AMSET without the carriers' screening of phonons (r2SCAN's bands fitted to HSE06's, with spin-orbit coupling) gives barium tantalum selenide (BaTa2Se4) (space group Pbcm, orthorhombic) (temperature: 600, bands: hse06, carriers: holes, doping: 19) a mobility of holes at 600 K by AMSET of 50 cm²/(V s), a mobility of holes at 600 K by AMSET along the second-best axis of 73 cm²/(V s), a share of polar phonons in the pure crystal's scattering of holes at 600 K of 97 %, a rate at which polar phonons scatter holes in the pure crystal at 600 K of 76.8 per ps, a mobility with 10¹⁹ holes per cm³ at 600 K by AMSET of 43 cm²/(V s) and a conductivity with 10¹⁹ holes per cm³ at 600 K by AMSET of 69 S/cm.
hybrid DFT (HSE06) predicts that AuBSe2 (space group Pna21) has a calculated least direct gap of 2.43 eV, a calculated band gap with spin-orbit coupling of 2.38 eV, a density of 7.70 g/cm³ and an energy above competing phases of 194 meV/atom.
DFT (r2SCAN) gives the (10-1) face of lithium aluminum niobium nitride (LiAl2NbN4) (space group P2_1, monoclinic) a surface energy of 1.74 J/m².
DFT (r2SCAN) gives copper hafnium tantalum oxide (Cu3HfTa3O11) (space group C2/c, monoclinic) a calculated band gap of 1.82 eV.
phonons alone in r2SCAN, at 300 K gives magnesium scandium zirconium nitride (Mg2Sc4Zr3N9) (space group Immm, orthorhombic) (spin-orbit: if heavy) a phonon-limited resistivity at 300 K of 20.74 μΩ cm and a mean free path of electrons at 300 K in r2SCAN, with any correction for spin-orbit coupling of 17.0 nm.
r2SCAN+U predicts that manganese iron oxide (MnFe3O5) (space group Cmcm, orthorhombic) has a volume of 10.2 Å³ per atom.
Boltzmann equation in r2SCAN+U predicts that manganese titanium oxide (MnTiO4) (space group Cmmm, orthorhombic) (temperature: 300) (remark: without scattering by spins) has a mean lattice thermal conductivity at 300 K by the Boltzmann equation in r2SCAN+U of 24.24 W/(m K), a lattice thermal conductivity in its worst direction at 300 K by the Boltzmann equation in r2SCAN+U of 18.07 W/(m K) and a ratio of the best direction's lattice thermal conductivity to the worst's at 300 K by the Boltzmann equation in r2SCAN+U of 1.88.
DFT (r2SCAN) predicts that rutile GeO2 (space group P4_2/mnm, tetragonal) has an electronic permittivity by r2SCAN of 4.01. As measured, GeO2 (P42/mnm) has an electronic permittivity of 4.4 (along c).
Boltzmann equation in the hybrid HSE06 gives ordered Ga0.25Al0.75N (space group R3m, rhombohedral) (temperature: 300, grain: 20) a mean lattice thermal conductivity at 300 K by the Boltzmann equation in HSE06 of 130.04 W/(m K), a lattice thermal conductivity in its worst direction at 300 K by the Boltzmann equation in HSE06 of 64.66 W/(m K), a ratio of the best direction's lattice thermal conductivity to the worst's at 300 K by the Boltzmann equation in HSE06 of 2.52, a mean width of the phonons, as a share of their frequency, at 300 K by the Boltzmann equation in HSE06 of 0.20 % and a mean lattice thermal conductivity in HSE06 at 300 K in grains of 20 nm of 21.6 W/(m K).
r2SCAN+U gives kusachiite (Bi2CuO4) a shear modulus of 28 GPa and a Young's modulus of 72 GPa.
DFT (r2SCAN) gives calcium yttrium oxide (Ca3YO4) (space group I4/mmm, tetragonal) a formation energy of -3.15 eV per atom.
DFT (r2SCAN) predicts that ordered Mg0.25Zn0.75TiO3 (space group R3, rhombohedral) has a magnetic moment of 0.00 μB per atom.
DFT (r2SCAN) gives Au3P6Si3Sn2 (space group I-43m, cubic) a density of 6.60 g/cm³, an energy above competing phases of 7 meV/atom and a cohesive energy of 3.81 eV/atom.
DFT (r2SCAN) predicts that O8P2Rb3Sc (space group P-3m1, trigonal) has a density of 3.83 g/cm³, an energy above competing phases of -49 meV/atom and a cohesive energy of 5.31 eV/atom.
r2SCAN+rVV10 predicts that As2S4Si (space group C2, monoclinic) has a magnetic moment of 0.00 μB per atom.
hybrid DFT (HSE06) gives B2CaGe2O6 (space group R-3, rhombohedral) a calculated least direct gap of 4.84 eV, a calculated band gap with spin-orbit coupling of 4.66 eV, a density of 3.12 g/cm³ and an energy above competing phases of 42 meV/atom.
r2SCAN+rVV10 gives Sr2RuC18H18Br6 (space group P-1, triclinic) a density of 3.03 g/cm³, an energy above competing phases of 68 meV/atom and a cohesive energy of 4.86 eV/atom.
DFT (r2SCAN) predicts that nickel platinum oxide (NiPtO3) (space group R3c, rhombohedral) has a density of 9.67 g/cm³, an energy above competing phases of 31 meV/atom and a cohesive energy of 4.60 eV/atom.
DFT (r2SCAN) gives cesium neodymium rhenium nitride (Cs2NdReN4) (space group Pmn2_1, orthorhombic) a density of 6.05 g/cm³ and an energy above competing phases of -19 meV/atom.
strained cells' stresses (r2SCAN) predicts that rock-salt ScN (space group Fm-3m) has a longitudinal modulus, as AMSET was given it of 438 GPa.
r2SCAN+U gives TaVO4 (space group I41md) a magnetic moment of 0.33 μB per atom.
vdW-DF-cx gives titanium niobium telluride (Ti4NbTe4) (space group I4/m, tetragonal) a density of 6.99 g/cm³, an energy above competing phases of -62 meV/atom and a states at Fermi level of 0.64 per eV per atom.
DFT (r2SCAN) predicts that lead manganese oxide (Pb9Mn3O16) (space group P-4n2, tetragonal) has a formation energy of -1.48 eV per atom.
r2SCAN+rVV10 predicts that InSi2P (space group P21/m) has a static dielectric constant of 12.7.
DFT (r2SCAN) gives B2CaO4(I) a magnetic moment of 0.00 μB per atom.
HSE06, on the structure from r2SCAN+U gives FeO7P2Sr (space group P2_1/c, monoclinic) an electronic permittivity of 2.72.
hybrid DFT (HSE06) predicts that Ag2O10PTi2V (space group Pna2_1, orthorhombic) has a calculated least direct gap of 3.48 eV.
DFT (r2SCAN) predicts that CHf4N3 (space group R-3m, rhombohedral) has a shear modulus of 182 GPa and a Young's modulus of 445 GPa.
r2SCAN+rVV10 predicts that ClCs2NO3(100) (space group Pnma, orthorhombic) has a surface energy of 0.25 J/m².
r2SCAN+rVV10 predicts that rubidium barium gallium telluride (RbBa2GaTe4) (space group Pnma, orthorhombic) has a formation energy of -1.42 eV per atom.
hybrid DFT (HSE06) gives AsGaGe4 (space group P3m1, trigonal) a calculated least direct gap of 0.90 eV.
r2SCAN+U predicts that CrB4O6N (space group P63/m) has a magnetic moment of 0.00 μB per atom.